Simulation summary

gamma-copper monobromide [F-43m] | PBE | low-frequency dielectric constant: 9.5 [observed: static permittivity 8 (ZnS type)]
ordered scheelite-type bismuth iron molybdate | PBEsol | low-frequency dielectric constant: 27.3
scheelite SrWO4 [I41/a] | PBE+D3 | low-frequency dielectric constant: 9.3 [observed: static permittivity 8.1 (scheelite, ceramic, at microwave frequency)]
RbTiO(AsO4) [Pna21] | LDA | low-frequency dielectric constant: 19.9
orthoferrite TbFeO3 | PBE+U | low-frequency dielectric constant: 28.9 [observed: static permittivity 20.5 (orthorhombic perovskite, single crystal, along a, 300 K, infrared reflectivity fit)]
green phase BaHo2CuO5 | LDA | low-frequency dielectric constant: 21.0 [observed: static permittivity 15.3 (at 10.48 GHz)]
fluorite-type strontium dichloride [Fm-3m] | RPBE | low-frequency dielectric constant: 10.2 [observed: static permittivity 9.19 (298 K)]
orthorhombic germanium(II) sulfide | r2SCAN+rVV10 | low-frequency dielectric constant: 18.0 [observed: static permittivity 25.1 (along c)]
CaSnSiO5 [C2/c] | HSE06 | low-frequency dielectric constant: 16.5 [observed: static permittivity 11.4 (polycrystal, microwave dielectric measurement)]
X2-yttrium oxyorthosilicate [C2/c] | B3LYP | low-frequency dielectric constant: 10.9 [observed: static permittivity 10.39 (monoclinic, single crystal, along b, 296 K, multi-mode whispering gallery microwave resonator)]
α-GeSe [Pnma] | BLYP (remark: it relaxed far from the starting structure) | low-frequency dielectric constant: 6.2
Bi1 Sb1 Se2 Te1 [R3m] | BLYP (remark: it relaxed far from the starting structure) | low-frequency dielectric constant: 84.8 [observed: Bi1 Sb1 Se2 Te1 (alloy, R-3m): static permittivity 200 (in the basal plane, Drude-Lorentz fit of far-infrared reflectivity)]
rock salt strontium monoselenide | PBE0 | low-frequency dielectric constant: 10.6 [observed: static permittivity 8.5]
double perovskite Ba2CoWO6 | PBEsol+U (remark: on the crystal relaxed again in that) | low-frequency dielectric constant: 20.6 [observed: Ba(Co0.5W0.5)O3 (alloy, Fm-3m): static permittivity 19 (ceramic, at microwave frequency)]
scheelite calcium wolframate | HSEsol | low-frequency dielectric constant: 10.5 [observed: static permittivity 10.7 (powder, microwave permittivity measurement)]
scheelite-type barium molybdate(VI) [I41/a] | PBE0 | low-frequency dielectric constant: 9.8 [observed: static permittivity 9.3 (ceramic, microwave frequency)]